HSE06 run on GaAl3SbAs3 [R3m] (remark: doubtful: it includes the strain energy of another functional's geometry) finished: ΔE_f = -0.50 eV atom⁻¹
DD-r2SCANH run on GeS2 [I-42d], at 4 GPa finished: calculated band gap E_g = 3.39 eV [experimental value: GeS2 (phase not stated) at ambient pressure: band gap 3.4 eV]
r2SCAN run on K2NiF4-type RuBa2O4 (remark: without LO-TO splitting) finished: highest optical phonon frequency at Γ = 537 cm^-1
HSE12s run on InCo2Ta [Fm-3m], lattice parameters set to TaRu2In values finished: calculated band gap E_g = 0.00 eV
r2SCAN run on NiAs-type magnesium sulfide [P63/mmc] finished: volume = 17.6 Å^3/atom [experimental value: MgS (Fm-3m): volume 17.61 Å³/atom (diffraction)]
r2SCAN+D3(BJ)-ATM run on Mg3BeTe2S2 [Cm] (remark: doubtful: it includes the strain energy of another functional's geometry) finished: ΔH_mix relative to BeMg3Te4 (Cm) and BeMg3S4 (Cm) = 66.28 meV per atom
PBEsol+U run on Eu2FeH6 [Fm-3m] (remark: without LO-TO splitting) finished: highest optical phonon frequency at Γ = 1661 cm^-1
r2SCAN run on Rh4TaHf3 [Cm] finished: ΔE_f = -0.79 eV atom⁻¹
r2SCAN run on KLaHf2O6 [C2/m] finished: density = 5.570 g/cc, ⟨d_NN⟩ = 2.094 Å, unit-cell edge length a = 11.82 Å, b-axis length = 5.706 Å, lattice parameter c = 6.041 Å, angle β between the conventional lattice vectors a and c = 112.6 degrees
vdW-DF-cx run on NiSi [C2/m] finished: volume = 12.5 Å^3/atom [experimental value: NiSi (Pnma): volume 12.09 Å³/atom (diffraction)]
PBEsol run on Zn2Ir4NbHf [P4/mmm] finished: electron-phonon resistivity at 300 K = 9.0 micro-ohm cm
HSE06 run on SnIn [P4/mmm], uniaxially strained by +2% along [100] finished: density of states within about 0.2 eV of the Fermi energy = 0.440 states/eV per atom, average band velocity magnitude at E_F = 12.20 10⁵ m/s
r2SCAN run on Y4SiGe3 [Cm] finished: volume = 22.5 Å^3/atom
LDA run on GaInPSb [Cm] finished: volume = 26.4 Å^3/atom
WC run on AlRb3H6 [Fm-3m] finished: calculated direct gap E_g,dir = 3.004 eV
MS0 run on half-Heusler CdLiSb finished: calculated direct gap E_g,dir = 0.431 eV
CHGNet 0.3.0 (machine-learned potential) run on GaNi2 [I4/mcm], at 8 GPa finished: volume = 12.0 Å^3/atom
PBEsol run on thortveitite-type indium disilicate, uniaxially strained by -2% along [001] (remark: without LO-TO splitting) finished: highest optical phonon frequency at Γ = 1131 cm^-1 [experimental value: unstrained In2Si2O7 (C2/m): highest zone-centre phonon 1175 cm⁻¹ (infrared spectroscopy)]
vdW-DF3-opt2 run on RbCdAs [P4/nmm] (remark: doubtful: it includes the strain energy of another functional's geometry) finished: ΔE_f = -0.44 eV atom⁻¹
r2SCAN run on InGa2Zn [Pmmm] finished: density of states within about 0.2 eV of the Fermi energy = 0.346 states/eV per atom, average band velocity magnitude at E_F = 10.42 10⁵ m/s, intraband plasma frequency ω_p (isotropic average) = 9.063 eV, ρ × λ (directional average) = 8.450 10⁻¹⁶ Ω m²
OFR2 run on PbLiCa [I4/mmm] finished: volume = 26.2 Å^3/atom [experimental value: PbLiCa (P-6m2): volume 25.73 Å³/atom (293 K, diffraction)]
r2SCAN run on CaSrSe6 [P-4] (remark: without LO-TO splitting) finished: highest optical phonon frequency at Γ = 254 cm^-1
DSH run on LaFBr2 [P63/mmc], +1.5% uniaxial strain along [11-20] (remark: doubtful: the result may owe much to the strain of another method's geometry) finished: calculated direct gap E_g,dir = 6.475 eV
PBEsol run on B3P2N [P3m1] finished: Debye temperature from elastic constants = 1044 K